Computed values

We ran DFT-PBEsol on TiMoSi₂ [No. 25] and found that its mean atomic volume is 14.3 Å³/atom.
We ran BEEF-vdW on SiC [No. 187] (under 3 GPa pressure) and found that its mean atomic volume is 13.4 Å³/atom. Experiment gives SiC (R3m) at ambient pressure a volume of 10.33 Å³/atom (diffraction).
We ran DFT-PBEsol on Ba₂MgAl₂As₄ [No. 12] and found that its formation energy per atom is -0.82 eV/atom.
When T′-phase La₂CuO₄ ((001) biaxial strain, ε = +1%) is calculated with DFT-PBEsol, the mean density of states in a window of roughly ±0.2 eV centred on EF is 0.150 states/eV per atom, the strain energy is 2.833 meV per atom and the avg. in-plane stress (+ = tension) is 3.196 GPa.